rev-vdW-DF2 run on CInSc3 in Pm-3m, constrained to the Ti3InC lattice finished: bulk modulus B = 213 GPa
MACE-MPA-0 (machine-learned potential) run on TiMo2 in P-3m1 finished: bulk modulus B = 210 GPa
PET-OMat-S+D3(BJ) (machine-learned potential) run on GaN3ScY in P3m1 finished: bulk modulus B = 183 GPa
PET-OMAD-S (machine-learned potential) run on Hf3ZrNi4Sn4 in P-43m finished: bulk modulus B = 125 GPa
PBEsol run on ClCs in R-3m finished: bulk modulus B = 19 GPa; vs lab value: ClCs (Pm-3m): bulk modulus = 18.2 GPa (isothermal, zero pressure)
r2SCAN run on Zr2TaC2N in P-3m1 finished: bulk modulus B = 274 GPa
PET-OMat-S (machine-learned potential) run on Hf3N4Si in Pm-3m finished: bulk modulus B = 220 GPa
PET-OMAD-S (machine-learned potential) run on trigonal Bi2Mg3 finished: bulk modulus B = 39 GPa; vs lab value: bulk modulus = 37 GPa (trigonal CaAl2Si2-type, 300 K, equation of state fit to powder XRD)
r2SCAN run on Hf3MoN4 in P-6m2 finished: bulk modulus B = 288 GPa
r2SCAN run on AlBTi2 in P63/mmc finished: bulk modulus B = 117 GPa
PBEsol run on MoNbP3Ta in P3m1 finished: bulk modulus B = 216 GPa
PBEsol run on Ga2Li in Fm-3m finished: bulk modulus B = 41 GPa
PBEsol run on Al4Sr in Fmmm finished: bulk modulus B = 57 GPa
PET-OMAD-S (machine-learned potential) run on xenotime YPO4 in I41/amd finished: bulk modulus B = 143 GPa; vs lab value: bulk modulus = 149 GPa (zircon, 300 K, synchrotron powder XRD)
PET-OMAD-S (machine-learned potential) run on wurtzite AlN in P63mc finished: bulk modulus B = 193 GPa; vs lab value: bulk modulus = 208 GPa (wurtzite)
PBEsol run on LiGaSb in P63/mmc finished: bulk modulus B = 47 GPa
PBEsol run on Si finished: bulk modulus B = 94 GPa; vs lab value: bulk modulus = 97.83 GPa (diamond, single crystal, from stiffness constants)
LDA run on HfNb3C4 in Pm-3m finished: bulk modulus B = 318 GPa
LDA run on KO2Y in R-3m, constrained to the KLaO2 lattice finished: bulk modulus B = 46 GPa
r2SCAN run on AgAlCu in P3m1 finished: bulk modulus B = 116 GPa
PET-OMAD-S (machine-learned potential) run on AsPtY in F-43m finished: bulk modulus B = 113 GPa
PET-OMat-S (machine-learned potential) run on La3LuS4 in Pm-3m finished: bulk modulus B = 80 GPa
PBEsol run on Ag3AuMg4Sb4 in P-43m finished: bulk modulus B = 70 GPa
PET-OMAD-S (machine-learned potential) run on NaCl-type IRb, at p = 1 GPa finished: bulk modulus B = 16 GPa; vs lab value: IRb (Fm-3m) at ambient pressure: bulk modulus = 10.8 GPa (298 K, compressibility)